- LiOsO2(OH)2 (Fdd2): r2SCAN meta-GGA formation energy per atom -1.34 eV per atom
- CaGaAl (P-6m2): r2SCAN meta-GGA crystallographic density D_x 3.32 g cm⁻³, cohesive energy of the solid 3.28 eV per atom, DOS(E_F) 0.41 per eV per atom
- intermetallic LuV2Ga4 (I4/mmm): r2SCAN meta-GGA volume 15.7 Å³ per atom
- YScO3 (Pnma): an optimally tuned hybrid with spin-orbit coupling calculated energy gap 7.10 eV; vs measured: YScO3 (phase not stated): band gap 5.8 eV (film, co-sputtered on Ge)
- NaNiO2 (P21/c): a test of r2SCAN+U's magnetic order (no splitting calculated) mean AM spin splitting at the HSE06 level 0.000 eV
- potassium europium sulfide KEuS2 (R-3m): DFT (PBE) total magnetic moment per atom 1.50 μB per atom
- Ba2LuTaO6 (Fm-3m): DFT (PBE) volume 15.1 Å³ per atom
- lutetium copper iron oxide Lu4CuFe2O12 (C2): r2SCAN+U calculated direct gap E_g^dir 0.36 eV
- KBaAs (P4/nmm): DFT (PBE) crystallographic density D_x 3.16 g cm⁻³, formation energy ΔE_cp relative to the most competing phases 47 meV/atom, cohesive energy of the solid 2.63 eV per atom
- Mn2AlOsO6 (R3): r2SCAN+U crystallographic density D_x 6.85 g cm⁻³
- lithium barium tin sulfide Li2BaSnS4 (I-42m): r2SCAN meta-GGA total magnetic moment per atom 0.00 μB per atom
- barium scandium oxide Ba3Sc4O9 (R-3): r2SCAN meta-GGA total magnetic moment per atom 0.00 μB per atom
- lanthanum yttrium chromium nitride LaYCrN4 (Cmcm): r2SCAN meta-GGA formation energy per atom -1.30 eV per atom
- Li2CaB2O5 (P2_1/m): r2SCAN meta-GGA crystallographic density D_x 2.34 g cm⁻³, cohesive energy of the solid 5.86 eV per atom
- Li3Ni3TiO8 (C2/m): r2SCAN+U crystallographic density D_x 4.49 g cm⁻³, formation energy ΔE_cp relative to the most competing phases 39 meV/atom
- cesium sodium lead oxide Cs3NaPb8O18 (P6_3/mmc): r2SCAN+rVV10 shear modulus G 15 GPa, Young's modulus 39 GPa
- intermetallic PaPtGa (P-62m): r2SCAN meta-GGA calculated energy gap 0.00 eV
- β-BiI (C2/m): HSE06 hybrid DFT calculated energy gap 1.24 eV; vs measured: band gap 0.12 eV (at 316 K, by angle-resolved photoemission, on a single crystal)
- Gd2CoMnO6 (P21/c): DFT (PBE) calculated direct gap E_g^dir 0.35 eV
- lithium actinium tantalum oxide LiAc2TaO6 (P2_1/c): HSE06 hybrid DFT calculated direct gap E_g^dir 5.77 eV
- Sr2CaSnS4 (P2/m): r2SCAN meta-GGA formation energy per atom -1.92 eV per atom
- cesium vanadium oxide Cs2VO3 (Cmcm), transition: Curie: r2SCAN+U fit to orders, mean field mean-field Curie temperature from energy mapping 127 K
- iron dibromide (FeBr2) (Pnnm): r2SCAN+U+rVV10 crystallographic density D_x 4.82 g cm⁻³, formation energy ΔE_cp relative to the most competing phases 45 meV/atom; vs measured: FeBr2 (CdI2 type, P-3m1): density 4.64 g/cm³
- nickel cobalt oxide NiCoO2 (R-3m): r2SCAN meta-GGA crystallographic density D_x 6.73 g cm⁻³, formation energy ΔE_cp relative to the most competing phases 63 meV/atom, cohesive energy of the solid 4.89 eV per atom
- NaSbO3 (C2/m): r2SCAN meta-GGA formation energy per atom -1.69 eV per atom
- potassium bismuth niobium oxide K2BiNbO6 (Ima2): r2SCAN meta-GGA volume 13.7 Å³ per atom
- HgAl2PoTe3 (Cm): r2SCAN+rVV10 crystallographic density D_x 6.13 g cm⁻³, formation energy ΔE_cp relative to the most competing phases 41 meV/atom, cohesive energy of the solid 2.96 eV per atom
- strontium rhodium fluoride SrRhF6 (R-3m): r2SCAN meta-GGA crystallographic density D_x 4.81 g cm⁻³, formation energy ΔE_cp relative to the most competing phases -57 meV/atom, cohesive energy of the solid 4.28 eV per atom
- CoNi3Ge3Sb (Pm): r2SCAN meta-GGA maximum magnetic moment on an individual atom 0.78 μB, saturation magnetization 0.00 T, Fermi-level spin polarization magnitude 0.0 %, E(lowest non-FM order) − E(FM) -16 meV per magnetic atom
- hafnium copper phosphide HfCu2P2 (P-3m1): r2SCAN meta-GGA volume 15.2 Å³ per atom
- iron iridium oxide FeIrO3 (R3c): r2SCAN meta-GGA maximum magnetic moment on an individual atom 3.69 μB, saturation magnetization 0.00 T, E(lowest non-FM order) − E(FM) -121.1 meV per magnetic atom
- lanthanum rhodium telluride LaRhTe (P6_3mc): r2SCAN meta-GGA total magnetic moment per atom 0.00 μB per atom